* PtRh (R3̄m), +1.12% shear strain between [0001] and [11-20]: RPBE computed bandgap 0.00 eV
* ClHf₂PSi₂ (P4mm): r2SCAN+SOC computed bandgap 0.00 eV
* I₆Pb₂Zn (P3m1): PBEsol+D3 computed bandgap 1.26 eV
* ordered CdSe₀.₅Te₀.₅ (R3m), +2% biaxial strain in the (0001) plane: DFT-PBEsol computed bandgap 0.23 eV
* L10 AuCu (P4/mmm), -2% biaxial strain in the (001) plane: r2SCAN+D4 computed bandgap 0.00 eV
* D019 SnV₃, at 8 GPa: DFT (LDA) computed bandgap 0.00 eV [observed: SnV3 (Pm-3n) at ambient pressure: band gap 0 eV (a metal, no gap)]
* wurtzite magnesium selenide: GW (G0W0 from PBE) computed bandgap 4.14 eV [observed: MgSe (zincblende, F-43m): band gap 4.0 eV]
* Cd4HgS2Te3 (Cm), +2% biaxial strain in the (100) plane: DFT (LDA) (remark: doubtful: the gap is so narrow that the bands may be crossed or inverted) computed bandgap 0.02 eV
* B1 calcium selenide: HSE06@PBE computed bandgap 3.16 eV [observed: band gap 3.85 eV]
* Au₇InO₄ (C2/m): LDA+U computed bandgap 0.45 eV
* HfO2 (P42/nmc): revPBE computed bandgap 4.83 eV [observed: HfO2 (phase not stated): band gap 5.68 eV]
* AlO₃Ru (Pm3̄m): revPBE (remark: not the ground state) computed bandgap 0.00 eV
* Nb₄Te₃ (R3̄m): HSEsol computed bandgap 0.00 eV
* AlBSb2, sheet: DFT-PBEsol computed bandgap 0.72 eV
* ordered In₀.₅Al₀.₅Sb (R3m): DFT-PBE computed bandgap 0.18 eV
* AuGeSc (P6₃mc), +3% biaxial strain in the (11-20) plane, other dimensions held: PBEsol+SOC computed bandgap 0.00 eV
* H₄Pt (I4₁md), +2% biaxial strain in the (001) plane: HSE06@PBE computed bandgap 3.07 eV
* Pd₂Pt₄Si₃ (Amm2), +3.38% shear strain between [010] and [100]: rev-vdW-DF2 computed bandgap 0.00 eV
* As₂BiMg₃P (P6̄m2), at 1.5 GPa: DFT-HSE06 computed bandgap 0.00 eV
* TiO2 (P42/nmc): GW (G0W0 from PBEsol) computed bandgap 3.88 eV [observed: TiO2 (anatase, I41/amd): band gap 3.2 eV (bulk value)]
* AlIn₂N₃ (P3m1), +2% biaxial strain in the (0001) plane: mBJ computed bandgap 1.30 eV
* O₁₀Ta₃V (Amm2): DFT-HSE06 computed bandgap 3.34 eV
* normal spinel magnesium orthostannate: DFT-HSE06 computed bandgap 3.53 eV
* Hg₂SSeTe₂Zn₂ (P3m1), -3% uniaxial strain along [0001]: DFT-PBEsol computed bandgap 0.00 eV